Computed values

Calculations on SrAg4Zn (P-6m2) (biaxially strained by +3% in the (0001) plane) with HSE06 yield a calculated bandgap of 0.00 eV.

Calculations on Ag5Al6 (Immm) with LDA yield a calculated bandgap of 0.00 eV.

Calculations on C8H10N2 (P21/c) with evGW@r2SCAN (remark: doubtful: the step to a band edge, which was taken from another method's bands, may not hold here) yield a calculated bandgap of 10.18 eV.

With HSE06, we obtain for NaLiZnTe2 (P3m1) (+3% biaxial strain in the (0001) plane, other dimensions held) a calculated bandgap of 1.56 eV.

Calculations on β-MoGe2 (+3% strain applied along the [100] axis) with r2SCAN yield a calculated bandgap of 0.00 eV. When unstrained MoGe2 (phase not stated) is measured, the band gap is 0 eV (metallic, no gap).

Calculations on AgAlO2 (I-42d) with r2SCAN+rVV10 yield a calculated bandgap of 1.09 eV. Experimentally, AgAlO2 (β, cristobalite type) has a band gap of 2.83 eV.

Calculations on SrAgSn (P-6m2) with HSE06 yield a calculated bandgap of 0.00 eV.

Calculations on NiO2 (Fm-3m) with HSE06 (remark: doubtful: a missing or small moment may come from starting with too little spin, or none) yield a calculated bandgap of 0.00 eV.

Calculations on NiAg3 (P63/mmc) with HSEsol yield a calculated bandgap of 0.00 eV.

Calculations on CsNa2SbSe4 (I-42m) (+1.6% strain applied along the [100] axis) with HSE06 yield a calculated bandgap of 2.73 eV.

Calculations on alpha-WCl6 (shear strain of +4.5% between the [1-100] and [11-20] directions) with GLLB-SC yield a calculated bandgap of 3.02 eV.

Calculations on SbRuO3 (Pm-3m) with BEEF-vdW yield a calculated bandgap of 0.00 eV.

With LDA, we obtain for AlAsSiS (P3m1) (biaxially strained by +1% in the (0001) plane) a calculated bandgap of 1.14 eV.

Calculations on Ba2InGaO5 (Cm) with CAM-B3LYP yield a calculated bandgap of 6.56 eV.

With optB88-vdW, we obtain for LiSb3O4Br2 (Amm2) (biaxially strained by +2% in the (100) plane) a calculated bandgap of 1.72 eV.

Calculations on BaSF (C2/m) with HSE06 yield a calculated bandgap of 3.74 eV. When it is measured, the band gap is 2.7 eV (optical reflectance).